Q: What does r2SCAN+rVV10 give for Cs2Bi4S7 (C2/m)?
A: The average volume per atom is 30 Å³ per atom.

Task: estimate the r²SCAN result for LaBe2H7 (P41212).
Answer: theoretical energy band gap 2.7 eV

Task: estimate the r2SCANh result for BaBiO2F (P4/nmm, #129).
Answer: average volume per atom 19 Å³ per atom

Task: estimate the r²SCAN result for Ac4Cu3IrO12 (C2/m, #12).
Answer: net magnetic moment μ 0.2 μB/atom

Q: What does harmonic phonons (r2SCAN+U+rVV10, with PBE+U+D3's Born charges) give for manganese selenite (P-31m, #162)?
A: The lowest optical phonon frequency at Γ from r2SCAN+U (negative if imaginary) is 107 1/cm, the r2SCAN+U wavenumber of the highest optical mode at Γ excluding the non-analytical term is 802 1/cm, the minimum phonon frequency over cell-doubling q-points calculated with r2SCAN+U (negative values indicate imaginary modes) is -12 1/cm and the highest lattice vibrational frequency from r2SCAN with a Hubbard U correction is 803 1/cm.

Task: estimate the r²SCAN result for Mg3Ni2As (Fd-3m).
Answer: density 4.80 g/cc, decomposition energy ΔEd (compound minus competing phases) 102 meV per atom, cohesive energy per atom 3.20 eV/atom and electronic DOS g(EF) 0.19 per eV per atom

Task: estimate the r2SCAN+rVV10 result for uranium nitride bromide (P4/nmm, #129).
Answer: average volume per atom 20 Å³ per atom
As measured, UNBr (P4/nmm) has a volume of 20.61 Å³/atom (diffraction).

Task: estimate the r²SCAN result for LaMn3V4O12 (Im-3, #204).
Answer: density 5.61 g/cc, decomposition energy ΔEd (compound minus competing phases) 9 meV per atom, cohesive energy per atom 5.96 eV/atom and electronic DOS g(EF) 0.46 per eV per atom

Task: estimate the HSE06 result for sodium lutetium fluoride (I41/amd, #141).
Answer: theoretical energy band gap 9.0 eV

Q: What does HSE06 give for Cs3Au3As2 (Cmce, #64)?
A: The theoretical direct band gap is 1.85 eV.

Task: estimate the r²SCAN result for MgMoN2 (P63/mmc).
Answer: density 6.38 g/cc, decomposition energy ΔEd (compound minus competing phases) -217 meV per atom and cohesive energy per atom 5.30 eV/atom

Q: What does r²SCAN give for Ac2O2S (I4/mmm, #139)?
A: The density is 7.89 g/cc, the decomposition energy ΔEd (compound minus competing phases) is 65 meV per atom and the cohesive energy per atom is 6.48 eV/atom.

Q: What does r2SCAN+rVV10 give for MnPdGa (P63/mmc, #194)?
A: The density is 8.68 g/cc, the decomposition energy ΔEd (compound minus competing phases) is -26 meV per atom, the cohesive energy per atom is 4.16 eV/atom and the electronic DOS g(EF) is 0.31 per eV per atom.

Q: What does r2SCAN+rVV10 give for LaBiOSe2 (P-3m1, #164)?
A: The net magnetic moment μ is 0.0 μB/atom.

Q: What does PBE give for NiCu2Zn (P4/mmm, #123)?
A: The bulk modulus B0 is 145 GPa.

Q: What does r2SCAN+U give for LiCo3O4 (Cmmm, #65)?
A: The average volume per atom is 9 Å³ per atom.